First-principles data

* trigonal GaGeO3 in P-31m, No. 162, start: r²SCAN: G0W0 from r2SCAN least direct gap by G0W0 from r2SCAN 4.83 eV, excess of the least direct gap over the band gap by G0W0 from r2SCAN 0.07 eV
* brannerite-type zinc metavanadate in C2/m, No. 12, start: r²SCAN: G0W0 from r2SCAN least direct gap by G0W0 from r2SCAN 4.07 eV, excess of the least direct gap over the band gap by G0W0 from r2SCAN 0.02 eV; vs expt.: smallest direct gap = 2.6 eV (powder, diffuse reflectance)
* rhombohedral La3BiO6 in R-3, No. 148, start: r²SCAN: G0W0 from r2SCAN least direct gap by G0W0 from r2SCAN 4.56 eV, excess of the least direct gap over the band gap by G0W0 from r2SCAN 0.11 eV
* ScInTe3 in Cmc21, start: r²SCAN: G0W0 from r2SCAN least direct gap by G0W0 from r2SCAN 1.57 eV, excess of the least direct gap over the band gap by G0W0 from r2SCAN 0.09 eV
* orthorhombic Bi2ZrO5 in Pnma, No. 62, start: r²SCAN: G0W0 from r2SCAN least direct gap by G0W0 from r2SCAN 2.60 eV, excess of the least direct gap over the band gap by G0W0 from r2SCAN 0.00 eV
* Pb3(SeO3)2I2 in C2/c, start: r²SCAN: G0W0 from r2SCAN least direct gap by G0W0 from r2SCAN 4.41 eV, excess of the least direct gap over the band gap by G0W0 from r2SCAN 0.00 eV
* tetragonal Bi2OS2 in P4/nmm, No. 129, start: r²SCAN: G0W0 from r2SCAN least direct gap by G0W0 from r2SCAN 1.36 eV, excess of the least direct gap over the band gap by G0W0 from r2SCAN 0.00 eV; vs expt.: band gap = 0.99 eV (tetragonal layered, CeOBiS2 type, powder, diffuse reflectance)
* monoclinic germanium arsenide in C2/m, No. 12, start: r²SCAN: G0W0 from r2SCAN least direct gap by G0W0 from r2SCAN 1.15 eV, excess of the least direct gap over the band gap by G0W0 from r2SCAN 0.00 eV; vs expt.: band gap = 0.8 eV (monoclinic layered, single crystal, 77 K, scanning tunnelling spectroscopy)
* cubic RuSeS in P2_13, No. 198, start: r²SCAN: G0W0 from r2SCAN least direct gap by G0W0 from r2SCAN 1.31 eV, excess of the least direct gap over the band gap by G0W0 from r2SCAN 0.31 eV
* AlN in F-43m, start: r²SCAN: G0W0 from r2SCAN least direct gap by G0W0 from r2SCAN 6.30 eV, excess of the least direct gap over the band gap by G0W0 from r2SCAN 0.95 eV; vs expt.: AlN (F-43m): smallest direct gap = 5.93 eV (film, spectroscopic ellipsometry)
* tetragonal K2HgSnSe4 in I-42m, No. 121, start: r²SCAN: G0W0 from r2SCAN least direct gap by G0W0 from r2SCAN 2.89 eV, excess of the least direct gap over the band gap by G0W0 from r2SCAN 0.03 eV
* cubic magnesium germanide, start: r²SCAN: G0W0 from r2SCAN least direct gap by G0W0 from r2SCAN 1.92 eV, excess of the least direct gap over the band gap by G0W0 from r2SCAN 1.17 eV; vs expt.: smallest direct gap = 1.64 eV